Co4Ag3 in I4/mmm by SevenNet-l3i5 (machine-learned potential) => volume 14.1 Å³ per atom
orthorhombic La<sub>2</sub>Cu<sub>2</sub>O<sub>5</sub> in Pbam by r2SCAN meta-GGA => volume 12.4 Å³ per atom; vs experiment: volume 12.44 Å³/atom (10 K, diffraction)
Sr4Ag3Sn in Pmm2, +2% biaxial strain in the (001) plane by CHGNet 0.3.0 (machine-learned potential) => volume 34.0 Å³ per atom
triclinic C<sub>26</sub>H<sub>8</sub>Br<sub>2</sub>F<sub>14</sub>N<sub>2</sub>O<sub>4</sub> in P-1, under an applied pressure of 0.5 GPa by rVV10 => volume 10.9 Å³ per atom; vs experiment: C26H8Br2F14N2O4 (P-1) at ambient pressure: volume 11.57 Å³/atom (100 K, diffraction)
trigonal Ti<sub>6</sub>O in P-31c, -1% isotropic strain within the (0001) plane by DFT (PBEsol) => volume 14.6 Å³ per atom; vs experiment: unstrained Ti6O (P-31c): volume 15.49 Å³/atom (diffraction)
orthorhombic NbMoTi<sub>2</sub>O<sub>8</sub> in C222, -4.5% isotropic strain within the (001) plane by PET-OMat-S (machine-learned potential) => volume 12.4 Å³ per atom
orthorhombic CdSr<sub>2</sub>O<sub>3</sub> in Immm by HSE06 hybrid DFT => volume 15.6 Å³ per atom
trigonal Hf<sub>4</sub>SnS<sub>4</sub>Se<sub>6</sub> in P3m1 by r2SCAN+rVV10 => volume 24.3 Å³ per atom
monoclinic VReSe<sub>4</sub> in Cm by r2SCAN+D3(BJ) => volume 20.2 Å³ per atom
W4Te5S3 in Cm by rVV10 => volume 23.7 Å³ per atom
PbCN2 in P63/mmc by DFT (PBEsol) => volume 17.1 Å³ per atom; vs experiment: PbCN2 (Pna21): volume 15.75 Å³/atom (diffraction)
hexagonal ZrNiSi in P6<sub>3</sub>mc by PET-OMat-S (machine-learned potential) => volume 15.3 Å³ per atom
orthorhombic V<sub>5</sub>Rh<sub>6</sub>Ni in Immm, -1% strain applied along the [100] axis by DFT (PBEsol) => volume 12.9 Å³ per atom
tetragonal Hf<sub>4</sub>V<sub>5</sub> in I4/mmm by r2SCAN meta-GGA => volume 17.7 Å³ per atom
monoclinic C<sub>2</sub>H<sub>6</sub>Mg in P2<sub>1</sub>/c by HSE06+D3(BJ) => volume 8.2 Å³ per atom
PbAs2O6 in P-31m by r2SCAN meta-GGA => volume 12.7 Å³ per atom